## 2H-WSe2, -2.25% biaxial strain parallel to (0001)
LDA (VWN) results
computed minimum direct band gap: 1.625 eV
experiment: unstrained WSe2 (P63/mmc): smallest direct gap 1.62 eV (spectroscopic ellipsometry)

## tetragonal NbTaY2O8 (P-4m2), -0.5% biaxial strain parallel to (100)
DFT (PBEsol) results
total energy per atom referenced to zero strain: 0.888 meV per atom
avg. in-plane stress (+ = tension): -1.639 GPa

## monoclinic Ge3Si3N8 (C2), +1.2% biaxial strain parallel to (010)
PBE+D3(BJ) results
computed energy gap: 2.66 eV

## monoclinic PtCo2TiSi4 (Pm), uniaxial strain ε = -1% along [100]
PET-OMat-S (machine-learned potential) results
total energy per atom referenced to zero strain: 0.480 meV per atom
uniaxial stress (tension positive): -1.099 GPa

## monoclinic Y2O3 (P21/m), +1.5% biaxial strain parallel to (010)
GLLB-SC results
harmonic mean of the directional hole effective masses: 1.487 mₑ

## Y3Cr6Co7C2 (P6/mmm)
DFT (PBE) results
formation energy: 0.04 eV/atom

## trigonal Ca2BaF6 (P-3m1)
PET-MAD-S 1.6 (machine-learned potential) results
lowest optical phonon frequency at Γ (imaginary shown as negative): 78.02 cm-1

## cubic BiPb2ScO6 (Fm-3m)
DFT (PBE) results
computed minimum direct band gap: 1.808 eV

## orthorhombic MoTiH (Amm2), -1.6% biaxial strain parallel to (001)
PET-OMat-S (machine-learned potential) results
volume per atom: 11.5 Å3/atom

## In2Ga2SSe3 (P3m1), +2% biaxial strain in the (0001) plane
PET-MAD-S 1.6+D3(BJ) (machine-learned potential) results
total energy per atom referenced to zero strain: 6.198 meV per atom
avg. in-plane stress (+ = tension): 1.841 GPa

## hexagonal TiNb3N4 (P-6m2), -1% biaxial strain parallel to (0001)
PET-MAD-S 1.6 (machine-learned potential) results
volume per atom: 10.5 Å3/atom

## InSe, 2D slab, uniaxially strained in-plane by -1.6%, normal to a shortest lattice vector
HSE06@PBE results
computed minimum direct band gap: 2.181 eV

## cubic Al3ScN4 (P-43m)
DFT (PBEsol) results
volume per atom: 11.4 Å3/atom

## Na2Cu4S3 (C2/m), +1.2% biaxial strain in the (010) plane
r2SCAN meta-GGA results
a: 16.16 Å
unit cell dimension b: 3.771 Å
unit-cell edge length c: 10.32 Å
density: 4.397 g/cc
mean nearest-neighbour distance: 2.414 Å
minimum distance from Cu to its nearest neighbors: 2.255 Å
experiment: Na2Cu4S3 (C2/m): a = 15.63, b = 3.86, c = 10.33 Å (diffraction, on the paper's own axes); unstrained Na2Cu4S3 (Ag4K2S3 type, C2/m): density 4.45 g/cm³ (single crystal, directly measured density)

## hexagonal FeTl6O4 (P63mc)
r2SCAN meta-GGA results
magnetization M: 0.36 μB/atom

## tetragonal Sn4Au2HfCa (P4/mmm)
PET-OMAD-S (machine-learned potential) results
GH: 25.50 GPa
polycrystalline Young's modulus (Hill): 68.71 GPa
elastic tensor component C11: 99.66 GPa
elastic tensor component C12: 73.83 GPa
elastic tensor component C13: 54.90 GPa
elastic tensor component C33: 109.4 GPa

## hexagonal AlGaSc2O6 (P-6m2)
DFT-LDA results
remark: doubtful: it includes the strain energy of another functional's geometry
formation energy: -3.33 eV/atom

## hexagonal WMoSe4 (P-6m2), lattice fixed to that of MoWS4
rev-vdW-DF2 results
mean nearest-neighbour distance: 2.507 Å
average of the 3 shortest interatomic distances from the Se site: 2.507 Å

## trigonal SnSiGe2 (P3m1), uniaxial strain ε = -3% along [11-20]
PET-OMat-S (machine-learned potential) results
volume per atom: 25.6 Å3/atom

## monoclinic SnSi2O6 (C2), uniaxial strain ε = +1.5% along [100]
rigid-ion Morse (force field) results
remark: without LO-TO splitting
maximum zone-center phonon frequency (no LO-TO splitting): 1007 cm-1

## monoclinic Mn2CoFeB4 (Pm)
DFT-LDA results
electronic DOS in a window of about ±0.2 eV centered on the Fermi energy: 0.602 states/eV per atom
spin polarisation in the vicinity of the Fermi level: -33.21 %
largest single-site spin moment (m_max): 1.422 μ_B

## α-PbCsBr3
PBEsol0 results
computed minimum direct band gap: 3.146 eV

## Al3Ir (P63/mmc)
DFT (PBE) results
remark: without LO-TO splitting
maximum zone-center phonon frequency (no LO-TO splitting): 398 cm-1

## ZrTiSe4 (P4/mmm)
DFT (PBE) results
electronic DOS in a window of about ±0.2 eV centered on the Fermi energy: 0.720 states/eV per atom
spin polarisation in the vicinity of the Fermi level: 71.23 %
largest single-site spin moment (m_max): 0.508 μ_B

## Sn3GeO4 (Cm)
HSE06@PBE results
computed energy gap: 0.97 eV

## orthorhombic Sn2GeSi (Pmm2)
revTPSS results
volume per atom: 27.4 Å3/atom

## hcp Li, +2.4% biaxial strain parallel to (11-20)
DFT (PBEsol) results
a: 3.102 Å
unit-cell edge length c: 5.108 Å
density: 0.553 g/cc
mean nearest-neighbour distance: 3.007 Å
minimum distance from Li to its nearest neighbors: 3.007 Å
maximum first-shell Li–neighbour separation r_max: 3.125 Å
experiment: unstrained Li (hcp, P63/mmc): a = 3.103 Å (78 K, X-ray diffraction), density 0.544 g/cm³ (78 K, X-ray diffraction)

## Sb2SeTe2, 2D slab, biaxially strained in plane by +1%
DFT (PBE) results
remark: without LO-TO splitting
maximum zone-center phonon frequency (no LO-TO splitting): 173 cm-1

## orthorhombic Co2VTi (Pmm2)
PET-OMAD-S (machine-learned potential) results
volume per atom: 12.0 Å3/atom

## B20 RuGe
HSE06@PBE results
remark: doubtful: the step to a band edge, which was taken from another method's bands, may not hold here
computed energy gap: 0.21 eV
experiment: band gap 0.15 eV (B20 cubic, ceramic, electrical resistivity)

## tetragonal Al2Ir (P4/mmm), uniaxial strain ε = +0.5% along [110]
MACE-MPA-0 (machine-learned potential) results
volume per atom: 17.0 Å3/atom

## rhombohedral Bi2AgCoY2 (R3m), +1% biaxial strain parallel to (0001)
DFT (PBEsol) results
a: 4.691 Å
unit-cell edge length c: 22.52 Å
density: 8.854 g/cc
mean nearest-neighbour distance: 2.744 Å
minimum distance from Ag to its nearest neighbors: 2.918 Å
maximum first-shell Ag–neighbour separation r_max: 2.970 Å